ZnO grown in a hydrogen ambient (10^−1 bar, 800 °C, anion share 0) with Li at a doping level of 10^18.6 cm⁻³ and given a post-growth anneal at 750 °C was studied in VASP (PBEsol with hybrid band edges) (remark: hydrogen from H2 or its compound with the anion, whichever gives it the lower chemical potential), where its Fermi energy at 300 K equals 3.01 eV and its acceptor ionization energy equals 0.400 eV. Within HSE06+D3, ordered ZnPSe0.5S2.5 (P21/m) is found to have an E_f of -0.5 eV per atom. Rb2ZrF6 (Immm) was studied in r2SCAN, where its crystallographic density D_x equals 4.04 g cm⁻³ and its E_coh equals 4.99 eV per atom. 3C-C (thickness 10 µm, doping 7e15 cm⁻³) was studied in PBE electron-phonon scattering with PBE bands corrected to HSE06, in an energy-diffusion equation, where its electron drift velocity at the breakdown field equals 1.76 10⁷ cm/s. Within our DFT code (PBEsol), Si: the Si(001) surface with 2 O and 4 H added, and 2 Si removed, structure d40ba4 is found to have a relative energy (starting structure = 0) of -5.05 eV. HfO2: monoclinic HfO2 with 1 Ag, 2 N and 1 H added, and 3 O removed, structure 01d19d was studied in r2SCAN, where its relative energy (starting structure = 0) equals -0.50 eV. Within r2SCAN, BaFe2Al9 (P6/mmm) is found to have a total magnetic moment per atom of 0.0 μ_B/atom. InP: InP with 2 N added, and 2 In and 1 P removed, structure 6262af was studied in our DFT code (PBEsol), where its relative energy (starting structure = 0) equals -1.76 eV. Within r2SCAN+rVV10, a LuMoRu2(110) slab (Fm-3m) is found to have a surface energy σ of 1.8 J/m². ordered Sn0.5Ge0.5O (Pc) was studied in vdW-DF3-opt2, where its E_f equals -1.4 eV per atom. Within HSE06, SrCa2Sb2 (Pnma) is found to have a theoretical band-gap energy of 1.3 eV. Within PBE, a BaCuAu(10-11) slab (P-6m2) is found to have a surface energy σ of 0.5 J/m². In experiments on PdBi2 (I4/mmm), the volume is 24.46 Å³/atom (diffraction). PdBi2 (P-3m1) was studied in r2SCAN, where its volume per atom equals 28 A^3/atom. 40% AlAs-alloyed GaAs:Be (N_Be = 10^19.5 cm⁻³, T_growth = 900 °C, anion share = 0.7) was studied in HSE (33% exact exchange) defect energies in mass action, where its supersaturation Δμ equals -0.0802 eV. Within r2SCAN, LaYS2 (R-3m) is found to have a total magnetic moment per atom of 0.0 μ_B/atom. Within r2SCAN, Li2HfF6 (P-31m) is found to have an E_f of -3.7 eV per atom. the GaInPAs/Ga3InAs4 heterostructure with a cation-first interface and +0.75% strain in Ga3InAs4 was studied in HSE06 with PBE spin-orbit shift and PBE potential alignment (remark: positive if it keeps its carrier in the second material), where its conduction band edge offset equals 0.189 eV. Within r2SCAN, La3GdO6 (P3m1) is found to have a total magnetic moment per atom of 0.0 μ_B/atom. Ba2MgF6 (I4/mmm) was studied in PBEsol, where its crystallographic density D_x equals 5.21 g cm⁻³. Within r2SCAN, TiCoNi2 (Ama2) is found to have a total magnetic moment per atom of 0.2 μ_B/atom. Within r2SCAN, cadmium metagermanate ilmenite is found to have a total magnetic moment per atom of 0.0 μ_B/atom. CoNi2Cu2 (R-3m) was studied in r2SCAN, where its volume per atom equals 11 A^3/atom. 4H-SiC with the addition of 1 B and 1 N and the removal of 1 C (structure 741873) was studied in our DFT code (PBEsol), where its relative energy (starting structure = 0) equals -2.39 eV. Within r2SCAN, a neutral O vacancy in RbCoO2 (I-42d) is found to have a ΔM_tot per vacancy of 0.00 μ_B.